Computed values

hybrid DFT (HSE06) predicts that Pb$_{2}$SnGeP$_{4}$ (space group No. 82) has a calculated minimum direct band gap of 0.577 eV and a hole effective mass (harmonic mean over directions) of 0.486 m_0. hybrid DFT (HSE06) gives CeCuGe (space group No. 194) (biaxially strained by +1.6% in the (0001) plane) a volume per atom of 22 Å³ per atom. Experiment gives unstrained CeCuGe (P63/mmc) a volume of 21.28 Å³/atom (diffraction). DFT (PBEsol) predicts that monoclinic AlGaO$_{3}$ (space group No. 12) has a volume per atom of 10 Å³ per atom. hybrid DFT (HSE06) predicts that Sr$_{2}$Pb$_{2}$Ge$_{2}$Sb$_{3}$As (space group No. 8) (remark: doubtful: it includes the strain energy of another functional's geometry) has a mixing energy relative to Sr$_{2}$Ge$_{4}$Sb$_{3}$As and Sr$_{2}$Pb$_{4}$Sb$_{3}$As in the Cm structure of 22.04 meV/atom.